{"formula": "Ba4Ag", "sg": "Pm-3m", "xc": "vdW-DF-C09", "remark": "without LO-TO splitting", "ω_max(Γ) [cm^-1]": 148}
{"formula": "CsBa2O6At", "sg": "R-3", "xc": "HISS", "volume [Å³ per atom]": 19.5}
{"formula": "ZrZn5", "sg": "Cmmm", "xc": "PET-OMat-S (machine-learned potential)", "lowest Γ-point phonon frequency excluding acoustic modes (imaginary reported as negative) [cm^-1]": 86.38}
{"formula": "CsSrBiBr6", "sg": "P312", "case": "-0.8% biaxial strain in the (11-20) plane", "xc": "r2SCAN", "a-axis length [Å]": 7.694, "lattice parameter c [Å]": 7.821, "ρ_calc [g cm⁻³]": 3.733, "⟨dNN⟩ [Å]": 2.982, "shortest Sr nearest-neighbour distance [Å]": 3.048, "longest Sr–X distance (X = first-shell neighbor) [Å]": 3.052}
{"formula": "AgAlS2", "sg": "P-4m2", "case": "under 1.5 GPa", "xc": "BEEF-vdW", "volume [Å³ per atom]": 21.5, "lab value": "AgAlS2 (P3m1) at ambient pressure: volume = 18.14 Å³/atom (diffraction)"}
{"formula": "TiGeO4", "sg": "P2_12_12", "xc": "r2SCAN", "remark": "without LO-TO splitting", "ω_max(Γ) [cm^-1]": 800}
{"formula": "Mg5HgSe4Te2", "sg": "P3m1", "xc": "SevenNet-0 (machine-learned potential)", "second-order elastic constant C44 [GPa]": 12.41, "Poisson's ratio (Hill)": 0.348, "longitudinal wave velocity of the polycrystalline aggregate [km/s]": 3.781, "polycrystalline transverse sound velocity [km/s]": 1.825, "Debye temperature from elastic wave velocities [K]": 196.8}
{"formula": "Y6LuScO2", "sg": "Fm-3m", "xc": "HSEsol", "volume [Å³ per atom]": 22.8}
{"formula": "La6LuScO2", "sg": "Fm-3m", "case": "-0.5% biaxial strain in the (001) plane", "xc": "HISS+SOC", "volume [Å³ per atom]": 27.6}
{"formula": "Sr2CoAuO", "sg": "P4/mmm", "xc": "LDA", "formation enthalpy [eV/atom]": -1.21}
{"formula": "AgCuCdSnTe4", "sg": "I-4", "xc": "r2SCAN0", "calculated bandgap [eV]": 1.51}
{"formula": "BaSnWO6", "sg": "P312", "xc": "HSE06", "volume [Å³ per atom]": 15.7}
{"formula": "KLaS2", "sg": "R-3m", "case": "+3% uniaxial strain along [1-100]", "xc": "PET-OMat-S (machine-learned potential)", "lowest Γ-point phonon frequency excluding acoustic modes (imaginary reported as negative) [cm^-1]": 83.09}
{"formula": "CuNbVO6", "sg": "P1", "xc": "HSE06", "remark": "doubtful", "conduction-band effective mass [m0]": 3.11}
{"formula": "BaCaAg2Te2F2", "sg": "P4mm", "xc": "PET-MAD-S 1.6 (machine-learned potential)", "remark": "without LO-TO splitting", "ω_max(Γ) [cm^-1]": 259}
{"formula": "Zr3SiSe", "sg": "Cmcm", "xc": "r2SCAN", "density of states within about 0.2 eV of the Fermi energy [states/eV per atom]": 0.454}
{"formula": "TiRh2Zn", "sg": "P4/mmm", "xc": "PET-MAD-S 1.6 (machine-learned potential)", "formation enthalpy [eV/atom]": -0.83}
{"formula": "Nb2CuSi2", "sg": "Immm", "xc": "MACE-MPA-0 (machine-learned potential)", "volume [Å³ per atom]": 14.3}
{"formula": "AlPS3Se", "sg": "P1", "xc": "DSH", "calculated Eg^dir [eV]": 3.883}
{"formula": "B2 IrAl", "sg": "Pm-3m", "case": "-1.5% uniaxial strain along [001]", "xc": "PET-OMat-S (machine-learned potential)", "lowest Γ-point phonon frequency excluding acoustic modes (imaginary reported as negative) [cm^-1]": 280.7}
{"formula": "NbZr3C4", "sg": "Pmmm", "xc": "HSE06", "remark": "doubtful: it includes the strain energy of another functional's geometry", "formation enthalpy [eV/atom]": -0.94}
{"formula": "LaFClI", "sg": "R3m", "case": "biaxially strained by +0.75% in the (0001) plane", "xc": "r2SCAN+D3(BJ)", "volume [Å³ per atom]": 28.0}
{"formula": "V2Sn", "sg": "I4/mmm", "xc": "PET-OMAD-S (machine-learned potential)", "formation enthalpy [eV/atom]": -0.08}
{"formula": "AgZn2AlS4", "sg": "I-42m", "xc": "DSH", "calculated bandgap [eV]": 3.73}